Calculations on a sheet of CoAsO4 in C2/m (2 layers) with rVV10 yield a mean electron effective mass of 0.84 electron masses.
Calculations on a neutral O vacancy (5-fold site) in Mg6GaO8 in Fm-3m (30-atom cell, from the pure elements) with DFT (r2SCAN) (remark: doubtful) yield a formation energy of 0.55 eV.
Calculations on the (100) surface of Nb8Ir in I4/mmm (4.8 Å film) with vdW-DF2 (remark: doubtful: it includes the strain energy of another functional's geometry) yield a surface energy of 2.45 J/m².
With HISS, we obtain for Ir$_{\mathrm{Ge}}$ in Ge$_{2}$N$_{2}$O in Cm (substitution level 1/12) a theoretical widest gap near the Fermi level of 2.834 eV, a theoretical gap between filled and empty levels of 2.834 eV, a net spin moment of the cell of 1 μB and a largest spin moment on one atom of 0.468 μB.
Calculations on Ga$_{\mathrm{Co}}$ (next to 6 Co and 6 Cu) in Co$_{2}$Pt$_{3}$Cu$_{3}$ in R3m (12.5% Ga doping) with DFT (PBEsol) yield a lattice constant a of 2.653 Å, a lattice constant c of 50.94 Å, a mean distance from the doped site to its 12 nearest neighbours of 2.593 Å and a change in volume per atom of 0.616 %.
With hybrid DFT (HSE06), we obtain for Pd$_{3}$Tl$_{2}$S$_{2}$ in R$\bar{3}$m a volume of 20.2 Å³ per atom.
Calculations on Ti5Sb3 in I4/mcm with TM yield a theoretical band gap of 0.00 eV.
With hybrid DFT (HSE06), we obtain for a film, in (100) orientation, of Sr$_{2}$IrO$_{3}$ (~7 Å thick, indexed on the ordered crystal's axes) a theoretical band gap of 0.00 eV.
With DFT (PBEsol), we obtain for Ge substituting for Al (site 4 of 4) in InGa3Al4N8 in P3m1 (1 in 12) a substitution energy of 3.40 eV.
Calculations on Se$_{\mathrm{Te}}$ in a sheet of tungsten telluride (WTe$_{2}$) (7.14% Se doping) with DFT (r2SCAN) (remark: doubtful) yield an ionization potential of 4.91 eV.
With vdW-DF2, we obtain for the (010) surface of Ba4Sr2Ca3 in C2/m (9.3 Å film) a density of states within about 0.2 eV of the Fermi level of 0.994 states/eV per atom.
With DFT (LDA), we obtain for Pb substituting for Ag in AgH3NBr in P21/m (1 in 8) (remark: doubtful: it includes the strain energy of another functional's geometry) a substitution energy of 0.53 eV.
With DFT (r2SCAN), we obtain for Ag$_{\mathrm{Pd}}$ (5-fold site) in Ba$_{2}$PtPd$_{3}$Ga$_{4}$ in C222 (substitution level 1/9) a density of states within about 0.4 eV of the Fermi level of 0.495 states/eV per atom.
With hybrid DFT (HSE06), we obtain for Pb$_{3}$Cd$_{5}$S$_{6}$Te$_{2}$ in Cm a theoretical widest gap near the Fermi level of 1.660 eV and a theoretical gap between filled and empty levels of 1.660 eV.
With TASK, we obtain for Ti$_{2}$TaRuAl$_{4}$ in Pmm2 a density of states within about 0.4 eV of the Fermi level of 0.567 states/eV per atom.
Calculations on ZnBi$_{2}$O$_{6}$ in P$\bar{3}$1m with r2SCAN+D3(BJ) yield a theoretical band gap of 0.14 eV. Experimentally, ZnBi2O6 (P42/mnm) has a band gap of 1.8 eV (approximate, n-type conductor).
With DFT (r2SCAN), we obtain for Fe$_{\mathrm{Al}}$ in Cu2Sb-type manganese aluminum germanide in P4/nmm (substitution level 1/8) a density of states within about 0.4 eV of the Fermi level of 0.398 states/eV per atom, a spin polarisation near the Fermi level of 9.31 %, a net spin moment of the cell of 22.11 μB and a largest spin moment on one atom of 3.011 μB.
With hybrid DFT (HSE06), we obtain for copper germanium telluride (Cu$_{2}$GeTe$_{3}$) in Imm2 a density of states within about 0.4 eV of the Fermi level of 0.092 states/eV per atom.
Calculations on Mn$_{2}$ZnC (10$\bar{1}$0) in P6$_{3}$/mmc (film thickness 4.9 Å) with DFT (r2SCAN) (remark: doubtful) yield a spin polarisation near the Fermi level of -45.39 %.
Calculations on V$_{\mathrm{Sc}}$[0] in Sc$_{2}$Rh$_{5}$AlB$_{2}$ in P4/mbm (40-atom host supercell, chemical potentials taken from the elemental phases) with PET-OMat-S (machine-learned potential) yield a formation energy of 3.57 eV.
Calculations on a film, in (110) orientation, of SrSiAs$_{2}$ (about 10 Å thick, orientation given in the ordered crystal's axes, with antimony in place of the outermost arsenic) with hybrid DFT (HSE06) yield an ionization potential of 4.79 eV.
Calculations on ScIn2Te4 in Imma with PET-MAD-S 1.6 (machine-learned potential) yield a volume of 33.7 Å³ per atom.
Calculations on V$_{\mathrm{Ge}}$[0] (4-fold site) in Ba$_{2}$Pd$_{4}$AuGe$_{3}$ in P$\bar{4}$m2 (30-atom host supercell, chemical potentials taken from the elemental phases) with N12 (remark: doubtful: it includes the strain energy of another functional's geometry) yield a formation energy of 0.88 eV.
Calculations on Pd25Ge9 in P-3 with TASK yield a density of states within about 0.4 eV of the Fermi level of 0.387 states/eV per atom.
Calculations on Cr substituting for Mn in MnWO4 in P-1 (1 in 6) with DFT (PBEsol) yield a lattice constant a of 4.652 Å, a lattice constant b of 5.528 Å, a lattice constant c of 5.585 Å, a mean distance from the doped site to its 6 nearest neighbours of 1.981 Å and a change in volume per atom of -0.330 %.
Calculations on a 2D form of indium(II) telluride (InTe) in R$\bar{3}$m (layer count 1) with HSE06+D3 yield a theoretical band gap of 2.08 eV. In the lab, InTe (P63/mmc) shows a band gap of 2.1 eV (film, 1 layer, scanning tunnelling spectroscopy).
With DFT (PBEsol), we obtain for Ca$_{2}$WO$_{3}$F$_{4}$ in Cc a volume of 14.4 Å³ per atom.
With rev-vdW-DF2, we obtain for the (110) surface of Pd3Zn2O8 in C2/m (10.0 Å film) an ionization potential of 6.50 eV.
With DFT (LDA), we obtain for ZrTiTe4 in P2/m a density of states within about 0.4 eV of the Fermi level of 0.478 states/eV per atom.
With DD-r2SCANH, we obtain for rock salt barium monoxide a theoretical widest gap near the Fermi level of 4.332 eV and a theoretical gap between filled and empty levels of 4.332 eV. Experimentally, it has a band gap of 4.0 eV (rocksalt).
Calculations on ordered AlAs$_{0.6}$Sb$_{0.4}$ in R3m with PET-MAD-S 1.6 (machine-learned potential) yield a bulk modulus of 59 GPa.
With PET-OMAD-S (machine-learned potential), we obtain for V$_{\mathrm{Ti}}$[0] in Ti$_{3}$AuC in Pm$\bar{3}$m (40-atom host supercell, chemical potentials taken from the elemental phases) a formation energy of 3.87 eV.